Computed values

| crystal | space group | case | experimental value | functional | result |
|---|---|---|---|---|---|
| K5AgP2 | R-3m, rhombohedral | - | - | HSE06 | computed lowest direct bandgap 1.90 eV |
| ScHfFe3Ir | P63mc, hexagonal | - | - | PBE | volume 14.6 Å3/atom |
| Bi2TiO5 | I4mm | - | - | HSE06 | computed band gap 2.94 eV |
| LiBaSrAlO4 | Cmc21, orthorhombic | - | - | PBE | computed band gap 3.40 eV |
| lithium hydrogen selenide | P63/m, hexagonal | - | - | PBE | density 2.30 g cm⁻³; decomposition energy (negative if stable) 17 meV atom⁻¹; atomization energy per atom 2.80 eV/atom |
| NbVSi | I4/mmm, tetragonal | - | - | r2SCAN | formation enthalpy -0.66 eV/atom |
| BiBrF8 | P2/c, monoclinic | - | - | r2SCAN+D4 | volume 16.2 Å3/atom |
| PaCBr | P4/nmm, tetragonal | - | - | r2SCAN+rVV10 | volume 20.6 Å3/atom |
| TlAuS2 | P21/c, monoclinic | - | - | r2SCAN+rVV10 | formation enthalpy -0.22 eV/atom |
| K2IrTa2O9 | P-3m1, trigonal | - | - | r2SCAN | density 7.11 g cm⁻³; atomization energy per atom 5.81 eV/atom; DOS at the Fermi level 0.093 per eV per atom |
| NbCoAs | Pnma, orthorhombic | - | - | PBE | incompressibility 207 GPa |
| BNO4 | P3121, trigonal | - | - | HSE06 | formation enthalpy -0.55 eV/atom |
| MnVO3 | R-3 | - | - | r2SCAN | maximum on-site magnetic moment 3.92 μB; magnetic polarization J 0.00 T |
| Li2GeTeO6 | R3 | - | band gap = 4.65 eV (powder, diffuse reflectance) | r2SCAN+rVV10 | computed lowest direct bandgap 2.87 eV |
| Mg3Nb4O13 | P-1 | no spin | - | r2SCAN | computed lowest direct bandgap 3.40 eV |
| GdMnAu2 | R-3m, rhombohedral | - | - | r2SCAN | formation enthalpy -0.61 eV/atom |
| BiCuF6 | R-3 | - | - | HSE06 | maximum on-site magnetic moment 1.27 μB; magnetic polarization J 0.00 T |
| Fe5Se6 | C222, orthorhombic | - | - | r2SCAN | maximum on-site magnetic moment 3.33 μB; magnetic polarization J 0.18 T; FM stabilisation energy against the most favourable competing order -420 meV per magnetic atom |
| CeRe3C2 | P6/mmm | - | - | r2SCAN | density 15.16 g cm⁻³; decomposition energy (negative if stable) 344 meV atom⁻¹; atomization energy per atom 6.86 eV/atom; DOS at the Fermi level 0.76 per eV per atom |
| Lu3CrO6 | R-3, rhombohedral | - | - | r2SCAN+U | volume 12.8 Å3/atom |
| Ba2Sn | P42/mnm, tetragonal | - | - | r2SCAN+rVV10 | density 3.80 g cm⁻³; atomization energy per atom 3.15 eV/atom; DOS at the Fermi level 0.182 per eV per atom |
| Tl2CdGeTe4 | I-42m | - | volume = 31.08 Å³/atom (175 K, diffraction) | r2SCAN | volume 32.9 Å3/atom |
| YWB2 | Pnma, orthorhombic | - | - | PBE | volume 13.2 Å3/atom |
| tetragonal spinel cobalt manganite | - | - | - | r2SCAN+U+rVV10 | volume 10.8 Å3/atom |
| Cu2GaI5 | C2, monoclinic | - | - | HSE06+D3 | formation enthalpy -0.39 eV/atom |
| BaTa2Se4 | Pmm2 | - | - | r2SCAN+rVV10 | density 7.83 g cm⁻³; atomization energy per atom 5.56 eV/atom |
| Zr2MnFe3 | R-3m, rhombohedral | - | - | r2SCAN | formation enthalpy -0.19 eV/atom |
| Al3AsO6 | R-3, rhombohedral | - | - | r2SCAN | high-frequency dielectric constant 3.18 |
| NaLa3Se5 | P63/mcm | - | - | r2SCAN | volume 26.3 Å3/atom |
| AgTl3 | Pm-3m | - | - | r2SCAN | density 11.30 g cm⁻³; atomization energy per atom 2.14 eV/atom; DOS at the Fermi level 0.534 per eV per atom |
| LiFeF4 | P-421m, tetragonal | - | - | r2SCAN+U | maximum on-site magnetic moment 4.02 μB; magnetic polarization J 0.00 T; FM stabilisation energy against the most favourable competing order -53 meV per magnetic atom |
| Ra2HgWO6 | I4/m, tetragonal | - | - | r2SCANh | computed band gap 3.40 eV |